Compound & Space group & System & Functional & Remark & Result & experiment \\
\hline
Ag3NaS2 & Ibam & - & mBJ & - & calculated band gap 2.25 eV & - \\
cobalt vanadium oxide CoV2O4 & I4_1/amd, #141 & - & r2SCAN & - & largest spin moment on one atom 2.610 μB & CoV2O4 (spinel, ferrimagnetic, Fd-3m): ordered moment = 3.05 μB (for Co, 5 K, neutron diffraction) \\
zirconium tantalum carbide Zr3Ta3C4 & P3m1, #156 & - & PBEsol & - & formation energy -0.55 eV per atom & - \\
strontium aluminum lead oxide SrAl2PbO6 & P4/mmm, #123 & - & LDA & doubtful: it includes the strain energy of another functional's geometry & formation energy -2.56 eV per atom & - \\
sodium cadmium telluride Na2Cd3Te4 & P-43m, #215 & - & PBEsol & - & lattice constant a 6.708 Å; density 4.917 g/cm³; mean distance to the nearest neighbour 2.893 Å & - \\
Ge1 O6 Pb1 Ti2 & P4/mmm, #123 & - & SevenNet-l3i5 (machine-learned potential) & - & volume 12.1 Å³ per atom & - \\
C1 K4 Pb1 Se1 & R3m, #160 & - & PBE+D3 & - & calculated smallest direct gap 0.993 eV & - \\
Nb1 S1 Se3 W1 & P3m1, #156 & +2% (0001) biaxial strain, out-of-plane dimension fixed & PBE+D3(BJ) & - & density of states within about 0.2 eV of the Fermi level 0.503 states/eV per atom; energy relative to the unstrained cell 10.32 meV/atom; mean in-plane stress, positive in tension 4.227 GPa & - \\
Ba4 Hf2 O12 Ti1 Zr1 & I4mm, #107 & -1.5% uniaxial strain parallel to [100] & PET-OMAD-S (machine-learned potential) & doubtful & energy relative to the unstrained cell 2.808 meV/atom; uniaxial stress, positive in tension -4.338 GPa & - \\
FeCoPtNi & Pmmm & +1.6% uniaxial strain along [001] & PBE & - & density of states within about 0.2 eV of the Fermi level 0.664 states/eV per atom; spin polarisation near the Fermi level -40.06 %; largest spin moment on one atom 2.842 μB & - \\
VCoAg & Imm2 & +3% biaxial strain in the (001) plane & PBE & doubtful & density of states within about 0.2 eV of the Fermi level 0.899 states/eV per atom; mean Fermi velocity 1.937 10⁵ m/s; energy relative to the unstrained cell 16.56 meV/atom; mean in-plane stress, positive in tension 6.678 GPa & - \\
fluorite-type CoSi2 & - & +2% (001) biaxial strain, out-of-plane dimension fixed & LDA & - & lowest optical phonon at the zone centre (negative if imaginary) 311.7 cm⁻¹ & - \\